rhombohedral perovskite BiAlO₃, titanium-for-bismuth substitution, site fraction 1/8 | PBEsol | calculated maximum bandgap in the neighbourhood of the Fermi energy 2.488 eV | calculated HOMO-LUMO energy gap ΔEHL 0.181 eV
trigonal Y₃PdAuAgIn₃ in #143 | PBEsol | density of states within about 0.4 eV of the Fermi energy 0.452 states/eV per atom
orthorhombic FeNi₅ in #38, gold-for-iron substitution, site fraction 1/6 | r²SCAN | substitutional energy 1.2 eV
rhombohedral PdSnF₆ in #166 | HSE06 | calculated energy gap 2.7 eV
AsSe₂, neutral vacancy on the arsenic sublattice in a sheet, Se-rich environment, 30 atoms per supercell | r2SCAN+D3(BJ)-ATM (remark: doubtful: it includes the strain energy of another functional's geometry) | formation energy 1.6 eV
trigonal La₃P₂S in #164, neutral vacancy on the phosphorus sublattice, 54-atom simulation cell, with respect to the elemental phases | HSE06 (remark: doubtful: it includes the strain energy of another functional's geometry) | formation energy 4.1 eV
HfAgCuIn in F-43m, (110) surface, 11.5 Å film | r²SCAN (remark: doubtful) | density of states within about 0.2 eV of the Fermi energy 0.475 states/eV per atom
LiAuH2 in R-3m | PET-OMAD-S (machine-learned potential) | E_form -0.3 eV per atom
orthorhombic Na₃POS₃ (sodium trithiophosphate) in #36, selenium-for-oxygen substitution, site fraction 1/4 | HSE06 | unit cell dimension a 9.762 angstrom | cell length b 11.69 angstrom | c-axis length 6.143 angstrom | average nearest-neighbor distance at the doped site 2.163 angstrom | relative change in volume per atom 6.433 %
orthorhombic Cr₄Ni(010) slab in #69, film thickness 7.7 Å | MEAM (force field) | surface energy 2.1 J/m²
monoclinic ScNbO₄ (scandium niobate) in #15, (010) slab, film thickness 15.7 Å | r2SCAN+D3(BJ)-ATM (remark: doubtful: the cells may differ in a second way, such as a distortion that only some of them made, so their differences needn't come from the stated change) | surface energy 1.4 J/m²
hexagonal LiCdBO₃ (lithium cadmium borate) in #174, antimony-for-cadmium substitution, site fraction 1/6 | PET-OMat-S (machine-learned potential) | substitutional energy 1.8 eV
tetragonal CdSn₃Se₄ in #123, bismuth-for-tin substitution (site 2 of 2), site fraction 1/12 | AM05 (remark: doubtful: it includes the strain energy of another functional's geometry) | substitutional energy 0.5 eV
tetragonal AgCuAl₂Te₄(100) slab in #121, film thickness 6.1 Å | PBEsol | valence band maximum below the vacuum level 5.1 eV
rhombohedral La₂Ru₃Fe in #166 | PBEsol | unit cell dimension a 5.456 angstrom | c-axis length 12.45 angstrom
rhombohedral La₂GeI₂ in #166, sheet, 1 ML | HSE06+D3 | valence band maximum below the vacuum level 5.2 eV
AgCuAl4 in P3m1, (11-20) surface, 5.7 Å film | HSE06 (remark: doubtful: it includes the strain energy of another functional's geometry) | surface energy 1.0 J/m²
WRu₂Si, (110) film, ~8 Å thick, indexed on the ordered crystal's axes | rev-vdW-DF2 | density of states within about 0.2 eV of the Fermi energy 0.756 states/eV per atom
Ti2FeIr in Fm-3m, neutral Ti-on-Fe antisite, 32-atom cell, from the pure elements | r2SCAN+rVV10 (remark: doubtful: it includes the strain energy of another functional's geometry) | formation energy 0.5 eV
La2ZnPtO6 in R-3, (11-20) surface, 11.4 Å film | vdW-DF3-opt1 | valence band maximum below the vacuum level 5.6 eV
orthorhombic In₅N₂PAs₂ in #44 | r²SCAN | unit cell dimension a 3.952 angstrom | cell length b 20.18 angstrom | c-axis length 5.506 angstrom
tetragonal RhZnBi₄ in #123 | PET-OMat-S (machine-learned potential) | mean atomic volume 28 Å^3/atom
Be3Mn4Si3O12Se in P-43n | TASK (remark: not the ground state) | largest atomic spin magnetic moment 4.613 μB
ZrPtIn5 in P4/mmm, Ag substituting for In (11-fold site), 1 in 20 | r²SCAN | density of states within about 0.4 eV of the Fermi energy 0.388 states/eV per atom
Ir2InGa in P4/mmm | r²SCAN | density of states within about 0.2 eV of the Fermi energy 0.297 states/eV per atom | average electron speed at the Fermi level 8.131 10⁵ m/s
ZrPtCuAl in F-43m, neutral Al vacancy, 32-atom cell | r²SCAN | density of states within about 0.4 eV of the Fermi energy 0.450 states/eV per atom
tetragonal WV₂O₆(001) slab in #136, film thickness 8.6 Å | BEEF-vdW | net spin moment 0.4 Bohr magnetons per atom
tetragonal Zr₂AgIn in #139 | mBEEF | density of states within about 0.4 eV of the Fermi energy 0.918 states/eV per atom
tetragonal LaSc₂Al₃(110) slab in #123, film thickness 4.9 Å | HSE06 | density of states within about 0.2 eV of the Fermi energy 0.520 states/eV per atom
orthorhombic InGa₃N₄ in #25 | HSE06 | calculated maximum bandgap in the neighbourhood of the Fermi energy 2.047 eV | calculated HOMO-LUMO energy gap ΔEHL 2.047 eV [lab value: In0.25Ga0.75N (alloy, wurtzite, P63mc): band gap 2.71 eV (film, spectroscopic ellipsometry)]
hexagonal Pt₂Sn₃ in #194, aluminum-for-tin substitution (10-fold site), 16.7% Al substitution | PBEsol | density of states within about 0.4 eV of the Fermi energy 0.301 states/eV per atom
triclinic MnBi₂S₄ in #2 | PBEsol+DMFT (remark: not the ground state) | long-time d-shell moment in the paramagnet (maximum over sites) 4.779 μB | max. instantaneous d moment 4.802 μB